Computed values

PW91 run on CrVO4-type PVO4 (Cmcm), -1.2% uniaxial strain along [100] (remark: not the ground state) finished: largest on-site spin moment = 1.909 μ_B [observed: unstrained PVO4 (Cmcm): ordered moment 0.8 μB (for V, 2 K, neutron powder diffraction)]
DFT-LDA run on Mg2Cd2CaZnO6 (Cm) (remark: doubtful) finished: directional harmonic mean hole mass ⟨1/mh*⟩⁻¹ = 2.487 mₑ
GGA-PBEsol run on cubic ReO₃ finished: avg. Fermi velocity vF = 8.624 10⁵ m/s, Hill-averaged shear modulus GH = 129.8 GPa, modulus of elasticity (Hill average) = 333.7 GPa, elastic stiffness coefficient c11 = 659.3 GPa, elastic stiffness coefficient c12 = 58.67 GPa, elastic stiffness coefficient c44 = 68.14 GPa [observed: shear modulus 110.4 GPa (cubic, 300 K, Hill average from single-crystal elastic constants, ultrasonic pulse), C11 570 GPa (ReO3 type, single crystal, 303 K, free vibration resonance), C12 7 GPa (ReO3 type, single crystal, 303 K, free vibration resonance), C44 68 GPa (ReO3 type, single crystal, 303 K, free vibration resonance)]
GGA-PBE run on ZnGeN₂ (R-3m) finished: bulk modulus B = 192 GPa
GGA-PBEsol run on NaCuSe (P4/nmm) (remark: without LO-TO splitting) finished: highest optical phonon frequency at Γ = 190 cm^-1
PET-OMat-S (machine-learned potential) run on MgCo₃Ni₃Sn₆ (Cmm2), -0.8% equibiaxial strain in (001) finished: strain energy = 1.398 meV per atom, average in-plane stress (tensile positive) = -1.757 GPa
GGA-PBE run on Li₂NbPO₆ (R3) finished: static dielectric constant κ = 16.7
GGA-PBE run on ordered In₀.₅Ga₀.₅S, two-dimensional crystal, biaxially strained in plane by -2% (remark: doubtful) finished: electron affinity (EA) = 4.13 eV
PBE0@PBE run on double perovskite Ba₂CaTeO₆, under 12 GPa pressure finished: calculated bandgap = 6.67 eV
GGA-PBEsol run on NaTiNBr (R3m), +2% (11-20) biaxial strain, out-of-plane dimension fixed (remark: doubtful) finished: near-Fermi-level density of states (DOS, window half-width ≈ 0.2 eV) = 0.372 states/eV per atom, degree of spin polarisation around EF = 46.29 %
GGA-PBE run on SnO₂ (P3₁21) finished: calculated minimum direct energy gap = 1.934 eV [observed: SnO2 (tetragonal, P42/mnm): band gap 3.6 eV]
r²SCAN+rVV10 run on InGaSe2 (P-3m1) finished: V/N = 27.0 Å^3/atom